At the MACE-MPA-0 (machine-learned potential) level, rhombohedral Fe₃Sn₂ [R3̄m] ((0001)-plane biaxial strain: +1.5%) shows a strain energy of 3.927 meV/atom and a mean biaxial stress (tension positive) of 2.456 GPa. According to r2SCAN, triclinic Sr₁₀N₄SeS₃ [P1] ((010)-plane biaxial strain: -2%) has a hole conductivity effective mass (directional harmonic mean) of 1.870 m0, a strain energy of 7.000 meV/atom and a mean biaxial stress (tension positive) of -2.246 GPa. At the SevenNet-l3i5 (machine-learned potential) level, tetragonal WO3 [P4/ncc] (+3.6% uniaxial strain along [100], other dimensions held) shows a strain energy of 13.49 meV/atom and a uniaxial stress (+ tensile, − compressive) of 9.677 GPa. At the SevenNet-l3i5 (machine-learned potential) level, orthorhombic Zr₃Ga₅ [Pmmm] (remark: doubtful: it relaxed to a cell whose proportions differ from the given one's by over 8%) shows a K_0 of 104 GPa. At the HSE06 level, r-BN (at a pressure of 1.5 GPa) shows a calculated VBM–CBM gap of 5.3 eV. When BN (3-layer polytype, R3m) at ambient pressure is measured, the optical gap is 5.95 eV (8 K, micro-photoluminescence). According to MS0, orthorhombic LiO₃ [Imm2] (sheared by +2.4% between the [010] and [100] axes) has a calculated VBM–CBM gap of 0.0 eV. According to PBEsol, tetragonal HfPdMn [I4mm] has a unit-cell parameter a of 3.237 Å, a c-axis length of 9.193 Å, a ρ_calc of 11.72 g/cc and a ⟨d_NN⟩ of 2.737 Å. At the PBEsol level, tetragonal MgB₂GeN₄ [I4̄2m] shows a lowest optical phonon frequency at Γ (imaginary shown as negative) of 312.4 cm^-1, an average high-frequency dielectric constant of 5.376, a directionally averaged long-wavelength refractive index of 2.318 and an optical anisotropy Δn (n_e − n_o) of 0.098. At the LDA level, LiCrTe2 [P-3m1] shows a highest spin moment of any atom of 3.246 μ_B. Experiment gives it an ordered moment of 3.09 μB (for Cr, 1.8 K, neutron powder diffraction). According to vdW-DF-C09, tetragonal Li₈Ge [I4/mmm] has an E_f of -0.1 eV per atom. At the TPSS level, hexagonal Hf₃Zr₃RuBi₂ [P6̄2m] shows a near-Fermi-level density of states (DOS, window half-width ≈ 0.2 eV) of 0.946 states/eV per atom. At the PBEsol+DMFT level, orthorhombic Co₂Se [Cmcm] shows a largest local d moment surviving at long times in the paramagnet of 0.544 μ_B, a maximum equal-time d-shell moment of 1.565 μ_B and a mass enhancement m*/m of 1.869. At the MACE-MPA-0 (machine-learned potential) level, orthorhombic MgTiCdGa [Pmmm] ((010)-plane biaxial strain: -1%) shows a cell volume per atom of 18 Å³ per atom. According to SOGGA11-X, cubic SrTiO₃ (sheared by +3% between the [001] and [110] axes) has a calculated lowest direct band-gap energy E_dir of 5.722 eV and a median optical transition energy E_med of 10.73 eV. When unstrained SrTiO3 (perovskite, Pm-3m) is measured, the smallest direct gap is 3.75 eV (ellipsometry). At the r2SCAN+SOC level, orthorhombic Ti₅In [Cmmm] shows a near-Fermi-level density of states (DOS, window half-width ≈ 0.2 eV) of 1.229 states/eV per atom. According to rev-vdW-DF2, tetragonal PbSeS [P4̄m2] has a near-Fermi-level density of states (DOS, window half-width ≈ 0.2 eV) of 0.321 states/eV per atom. According to HSE06, L10 CoPt [P4/mmm] (remark: doubtful: it relaxed to a cell whose proportions differ from the given one's by over 8%) has a cell volume per atom of 14 Å³ per atom. Experimentally, CoPt (P4/mmm) has a volume of 13.34 Å³/atom (diffraction). At the HSE06 level, cubic Ag₇In [Fm3̄m] shows a cell volume per atom of 18 Å³ per atom. According to LDA, monoclinic MoBr₄ [C2/m] (under uniaxial strain of -0.8% in the [001] direction) has a highest spin moment of any atom of 0.000 μ_B. According to PBEsol, tetragonal AgCdAsS₄ [I4̄] has a K_0 of 30 GPa. At the LAK level, orthorhombic Ru₃Ni [Pmm2] ((001)-plane biaxial strain: +0.75%) shows a cell volume per atom of 14 Å³ per atom. At the PBEsol level, trigonal HgMnSeTe [P3m1] shows a cell volume per atom of 29 Å³ per atom. According to r2SCAN, tetragonal Fe₅Pt₄Ni [P4/mmm] (under uniaxial strain of +1.5% in the [001] direction) has a cell volume per atom of 13 Å³ per atom. According to CAM-B3LYP, TiS2Br2 [C2/m] has a calculated lowest direct band-gap energy E_dir of 4.992 eV.